Ti3Te4 in No. 12 by DFT-r2SCAN → DOS near EF (about ±0.2 eV) 0.835 states/eV per atom
La2CuAu3Sn4 in No. 115, (110) plane strained biaxially by +1.6%, remaining dimensions unchanged by DFT-r2SCAN → DOS near EF (about ±0.2 eV) 0.373 states/eV per atom, E(ε) − E(0) 6.782 meV atom⁻¹, direction-averaged in-plane stress σip (positive for tension) 2.866 GPa
rutile vanadium(IV) oxide in No. 136, shear strain of +3.38% between the [110] and [001] directions by AM05 → DOS near EF (about ±0.2 eV) 0.539 states/eV per atom, spin polarization around the Fermi energy 84.04 %, maximum local spin moment 1.026 Bohr magnetons
W3In in No. 123 by HISS → DOS near EF (about ±0.2 eV) 0.416 states/eV per atom, G_VRH 106.4 GPa, polycrystalline Young's modulus (Hill) 273.9 GPa, elastic constant C11 317.3 GPa, elastic constant C12 213.7 GPa, elastic constant C13 150.8 GPa
CaInVF6 in P312, -1% uniaxial strain along [0001] by BLYP → DOS near EF (about ±0.2 eV) 0.913 states/eV per atom, spin polarization around the Fermi energy 100 %, maximum local spin moment 1.830 Bohr magnetons
NaInAs in No. 12 by BLYP → DOS near EF (about ±0.2 eV) 0.080 states/eV per atom
InAl3N2P2 in No. 156 by DFT (LDA) → DOS near EF (about ±0.2 eV) 0.079 states/eV per atom
Pd5SnGe in No. 123 by DFT-PBEsol → DOS near EF (about ±0.2 eV) 0.166 states/eV per atom
B2 ruthenium monoaluminide in No. 221 by DFT (LDA) → DOS near EF (about ±0.2 eV) 0.755 states/eV per atom, Fermi velocity averaged over the Fermi surface 5.811 10⁵ m/s
Pt2Al3 in No. 164, uniaxially strained by -1% along [11-20] by HSE12s → DOS near EF (about ±0.2 eV) 0.151 states/eV per atom
alpha-cobalt metal in No. 194, uniaxially strained by -2.4% along [1-100] by DFT-HSE06 → DOS near EF (about ±0.2 eV) 0.532 states/eV per atom, spin polarization around the Fermi energy -63.67 %, maximum local spin moment 2.047 Bohr magnetons; vs lab value: unstrained Co (P63/mmc): ordered moment 1.71 μB (powder, for Co)
L10 TiIr, uniaxially strained by -0.8% along [110] by DFT-PBEsol → DOS near EF (about ±0.2 eV) 0.977 states/eV per atom, Fermi velocity averaged over the Fermi surface 4.327 10⁵ m/s, E(ε) − E(0) 0.636 meV atom⁻¹, uniaxial stress (tension positive) -1.614 GPa
AlNb2Mo in Immm by rSCAN → DOS near EF (about ±0.2 eV) 0.765 states/eV per atom, Fermi velocity averaged over the Fermi surface 3.212 10⁵ m/s
Ge6Si3C in No. 160, (0001) plane strained biaxially by +2.4%, remaining dimensions unchanged by GFN1-xTB (tight binding) → DOS near EF (about ±0.2 eV) 0.095 states/eV per atom
InGa2BSb4 in R3m by r²SCAN+SOC → DOS near EF (about ±0.2 eV) 0.054 states/eV per atom
Ba2In in No. 189 by r²SCAN+SOC (remark: doubtful) → DOS near EF (about ±0.2 eV) 1.172 states/eV per atom